DFT results

r²SCAN+rVV10 run on Cs3BiTe3(100) slab [Pnma] finished: surface energy = 0.22 J/m^2
DFT (r2SCAN) run on Na4Li2O [P-3m1], (10-11) surface (remark: perhaps lowered by a distortion) finished: surface energy = 0.14 J/m^2
hybrid DFT (HSE06) run on famatinite-type In0.25Ga0.75N finished: calculated band-gap energy = 2.17 eV [observed: In0.25Ga0.75N (alloy, wurtzite, P63mc): band gap = 2.71 eV (film, spectroscopic ellipsometry)]
DFT (r2SCAN) run on TaC [R-3m] finished: net spin moment = 0.00 μB/atom
Boltzmann equation in r²SCAN run on Zn2SiO4 [I-42d], temperature: 300 finished: isotropic average of the lattice thermal conductivity tensor at 300 K (Boltzmann transport, r2SCAN meta-GGA) = 10.52 W/m-K, smallest eigenvalue of the κL tensor at 300 K (r2SCAN-BTE) = 10.25 W/m-K, max/min LTC anisotropy at 300 K (DFT-r2SCAN + BTE) = 1.08, mean phonon Γ/ω at 300 K (r2SCAN BTE) = 1.31 %, r2SCAN BTE coherent share of κ_lat at 300 K = 2.50 %
r²SCAN+rVV10 run on Cs2BaPbF6 [P21/c] finished: net spin moment = 0.00 μB/atom
Boltzmann equation in r²SCAN run on ScV(BO3)2 [R-3], temperature: 300 (remark: without scattering by spins) finished: isotropic average of the lattice thermal conductivity tensor at 300 K (Boltzmann transport, r2SCAN meta-GGA) = 19.66 W/m-K, smallest eigenvalue of the κL tensor at 300 K (r2SCAN-BTE) = 18.11 W/m-K, max/min LTC anisotropy at 300 K (DFT-r2SCAN + BTE) = 1.13
DFT (r2SCAN) run on Y3Ga3Cr2O12 [Ia-3d] finished: enthalpy of formation = -2.91 eV per atom
DFT (r2SCAN) run on AuBe2 [Fd-3m] finished: signed spin polarisation of the current (majority +, minority −) = 0.00 %, lowest plasma frequency ωp along any direction = 6.24 eV, plasma frequency maximized over polarization directions = 6.24 eV, ρλ product = 14.8 10⁻¹⁶ Ω m², best-axis ρλ product = 14.8 10⁻¹⁶ Ω m², (ρλ)_max (worst axis) = 14.8 10⁻¹⁶ Ω m²
r²SCAN+rVV10 run on Ir2Te5 [P-1] finished: crystallographic density Dx = 9.97 g/cc, energy relative to competing phases = 27 meV per atom, atomization energy per atom = 4.24 eV per atom, density of states at the Fermi level = 0.43 per eV per atom
DFT (r2SCAN) run on GeTa8TeO25(101) slab [I-4] finished: surface energy = 1.06 J/m^2
DFT (r2SCAN) run on Li3Ca2NbP4 [P-3m1] finished: calculated minimum direct band gap = 0.95 eV